## GeN<sub>4</sub>Si<sub>2</sub> (Imma)
GFN1-xTB (tight binding) results
electron effective mass m*: 0.35 m_e

## MoSi<sub>6</sub>W<sub>2</sub> (C222), +1.5% biaxial strain in the (001) plane
DFT (PBE) results
computed band gap: 0.00 eV

## BaPdO2 (P4/mmm)
r2SCAN meta-GGA results
remark: doubtful
density of states within about 0.4 eV of the Fermi energy: 0.371 states/eV per atom

## AlAsBiIn (R3m), on the lattice of InAlAsSb
DFT (PBEsol) results
average nearest-neighbour interatomic distance: 2.538 Å
Bi-site bond length averaged over the 4 nearest neighbours: 2.712 Å

## Ge<sub>3</sub>N<sub>8</sub>Si<sub>3</sub> (R-3m)
DFT (PBE) results
electron effective mass m*: 0.37 m_e

## B<sub>7</sub>InP<sub>8</sub> (Pmm2)
r²SCAN+D3(BJ) results
E<sub>f</sub>: 0.25 eV per atom

## Ba3ZrTi2O9 (P-3m1)
SevenNet-0+D3(BJ) (machine-learned potential) results
E<sub>f</sub>: -3.26 eV per atom

## La<sub>2</sub>TeO<sub>6</sub> (lanthanum orthotellurate) (R-3)
DFT (PBEsol) results
average volume per atom: 14.2 A^3/atom

## ScN (scandium mononitride) (P6<sub>3</sub>/mmc)
r2SCAN meta-GGA results
remark: doubtful: it includes the strain energy of another functional's geometry
energy relative to the rock-salt phase: 344.9 meV/atom

## Hg<sub>2</sub>SSe (P3m1), -2.4% biaxial strain in the (0001) plane
MACE-MPA-0 (machine-learned potential) results
lowest zone-center optical phonon frequency (negative if imaginary): 22.53 1/cm

## Mg<sub>2</sub>O<sub>3</sub>Zn (P-3m1), +3% biaxial strain in the (0001) plane, other dimensions held
DFT (PBEsol) results
electron effective mass m*: 0.28 m_e

## CaIn<sub>2</sub>O<sub>8</sub>Si<sub>2</sub> (P-3c1)
vdW-DF-cx results
computed E<sub>g</sub>^dir: 2.679 eV

## MoSe<sub>8</sub>TaW<sub>2</sub> (Pmm2), +2% biaxial strain in the (010) plane, other dimensions held
PBE+D3(BJ) results
average nearest-neighbour interatomic distance: 2.556 Å
shortest Se–X distance (X in the first shell): 2.549 Å
distance from Se to its farthest first-shell neighbor: 2.594 Å

## elpasolite Cs2NaYF6 (Fm-3m)
DFT (PBEsol) results
remark: without LO-TO splitting
ω<sub>max</sub>(Γ): 471 1/cm
measured: highest zone-centre phonon = 468 cm⁻¹

## GeC (germanium carbide), isolated sheet, +1.6% uniaxial strain along a shortest lattice vector
revPBE+D3(BJ) results
IP: 4.74 eV

## FeCl3, sheet
HSE06 hybrid DFT results
remark: not the ground state
conduction band minimum below the vacuum level: 5.87 eV